Calculated properties

* Y4GeBiSe2 in Imma, Imma order with 62% unlike pairs: GAM mean density of states in a window of roughly ±0.4 eV centred on EF 0.304 states/eV per atom
* tetragonal Hf2Ti2BiSb in I4mm: LDA E_f -0.4 eV atom⁻¹
* orthorhombic BAl4NAs4 in Imm2: GGA-PBEsol E_f -0.1 eV atom⁻¹
* wurtzite InP in P63mc, +0.75% shear strain between [0001] and [1-100]: vdW-DF-cx hole eff. mass (directional harmonic avg.) 0.128 m_e, total energy per atom referenced to zero strain 0.111 meV atom⁻¹, shear stress 0.180 GPa [observed: InP (P63mc): hole mass = 0.25 m_e (nanostructure, in the basal plane, magneto-photoluminescence up to 29 T)]
* Hf4CoP in P4/mcc: optB88-vdW cell volume per atom 18 Å³/atom
* monoclinic Rh2Ir4In7Sn in Pm: GGA-PBEsol mean density of states in a window of roughly ±0.4 eV centred on EF 0.614 states/eV per atom
* hexagonal NbAg2 in P6/mmm: BLYP bulk modulus B 116 GPa
* monoclinic SnGe in C2/m, (001) biaxial strain, ε = -1.6%: r²SCAN cell volume per atom 28 Å³/atom
* tetragonal Ti3MoRu2 in P4/mmm: r²SCAN E_f -0.6 eV atom⁻¹
* W2S3Se in P3m1: r2SCAN+D3(BJ) cell volume per atom 19 Å³/atom
* KCu4Bi3 in P4/mmm: GGA-PBEsol cell volume per atom 22 Å³/atom
* cubic LiBC4N4 in P-43m: GGA-PBEsol cell length a 5.498 Å, D_calc 1.218 g/cm³, mean nearest-neighbour distance 1.289 Å [observed: a = 5.481 Å (X-ray diffraction), density = 1.228 g/cm³ (cubic, calculated from X-ray cell)]